Computed values

| formula | space group | method | remark | V/N [Å3/atom] | measured |
|---|---|---|---|---|---|
| V2GeC MAX phase | - | DFT (PBE) | - | 11.9 | - |
| FeSi-type PtAl | - | BEEF-vdW | - | 15.0 | - |
| Cs2AgVS4 | Fddd | r2SCAN-L | - | 31.3 | volume 30.87 Å³/atom (diffraction) |
| α-Bi2Mo3O12 | - | BLYP | it relaxed far from the starting structure | 16.3 | volume 13.99 Å³/atom (diffraction) |
| Cs2Hg6S7 | P4_2nm | revPBE | - | 30.8 | volume 27.62 Å³/atom (215 K, diffraction) |
| Sc5Si3 | P63/mcm | revPBE | - | 20.0 | - |
| C14 Laves phase HfMn2 | - | r2SCAN+rVV10 | - | 15.6 | volume 14.79 Å³/atom (diffraction) |
| YAl2 | Fd-3m | revPBE | - | 20.7 | - |
| SrMn2As2 | P-3m1 | MS2 | - | 22.6 | - |
| CeB4 | P4/mbm | PBE0 | - | 10.2 | volume 10.64 Å³/atom (diffraction) |
| hexagonal InGaO3 | P63/mmc | r2SCANh | - | 11.4 | volume 11.42 Å³/atom (diffraction) |
| BaAg2SnS4 | I222 | vdW-DF2 | - | 28.1 | volume 24.78 Å³/atom (diffraction) |
| ZrI3 | Pmmn | r2SCANh | - | 41.7 | ZrI3 (P63/mcm): volume 37.78 Å³/atom (diffraction) |
| rock-salt YbTe | - | r2SCAN+rVV10, at 300 K with vibrations | - | 30.6 | volume 32.25 Å³/atom (diffraction) |
| BaEu2ZnO5 | Pnma | HSE06+D3 | - | 14.0 | volume 14.48 Å³/atom (diffraction) |
| orthorhombic InVO4 | - | rev-vdW-DF2 | - | 13.7 | volume 13.53 Å³/atom (diffraction) |
| NdAlGe | I4_1md | DFT (PBE) | - | 22.5 | - |
| CsSCN | Pnma | r2SCAN0 | - | 26.6 | volume 26.31 Å³/atom (diffraction) |
| ZrPt | Cmcm | HSE06+D3 | - | 18.1 | ZrPt (Pm-3m): volume 18.13 Å³/atom (diffraction) |
| Heusler Pd2TiIn | - | MS2 | - | 16.2 | - |
| galenobismutite (PbBi2S4) | - | optB86b-vdW | - | 25.0 | volume 25.19 Å³/atom (diffraction) |
| triclinic CuWO4 | - | r2SCAN meta-GGA | - | 11.1 | volume 11.10 Å³/atom (diffraction) |
| cubic ZrC | - | r2SCAN+D3 | - | 12.9 | volume 12.98 Å³/atom (298 K, diffraction) |
| InPS4 | I-4 | r2SCANh | - | 24.9 | volume 23.87 Å³/atom (diffraction) |
| Tl2BiP2S7 | C2/c | HSE06+D3 | D3 may have made this false | 24.9 | volume 25.30 Å³/atom (175 K, diffraction) |
| Ni2TiAl | Fm-3m | MACE-MPA-0 (a learned potential that was trained on PBE), at its own relaxed structure and not DFT's | - | 12.7 | - |
| LuCo3 | R-3m | HSE06+D3 | - | 14.4 | - |
| rutile (TiO2) | - | MACE-MPA-0 (a learned potential that was trained on PBE), at its own relaxed structure and not DFT's | - | 10.7 | volume 10.41 Å³/atom (diffraction) |
| scheelite-type PbWO4 | I41/a | HSE06+D3 | D3 may have made this false | 14.7 | volume 14.91 Å³/atom (1 K, diffraction) |
| EuSe2 | I4/mcm | BEEF-vdW | - | 27.4 | - |
| fluorite-type AuGa2 | - | HSE06+D3 | - | 18.0 | volume 18.57 Å³/atom (diffraction) |
| cubic VO | - | BLYP | - | 10.0 | volume 8.74 Å³/atom (diffraction) |